DFT results

crystal & space group & case & theory & net spin moment [Bohr magnetons per atom] & measured \\
\hline
Pt$_2$Co$_3$Ni$_2$Al$_7$ & #10 & - & vdW-DF2 & 0.17 & - \\
Nb$_3$CrC$_2$N$_2$ & #156 & FM ordering & HSE06 & 0.34 & - \\
Fe$_2$Co$_7$ & #162 & - & GGA-PBEsol & 1.80 & - \\
CaVO$_2$ & #12 & - & LDA & 0.00 & - \\
PbMoF6 & P312 & - & HSE06 & 0.25 & - \\
L10 FeNi & #123 & - & GGA-PBEsol & 1.58 & FeNi (alloy, Fm-3m): saturation moment per atom 1.64 μB (magnetic induction) \\
Sc$_2$RuAlO$_6$ & #148 & - & HSE06 & 0.10 & - \\
CoSi$_4$O$_{10}$ & #130 & - & DD-r2SCANH & 0.20 & - \\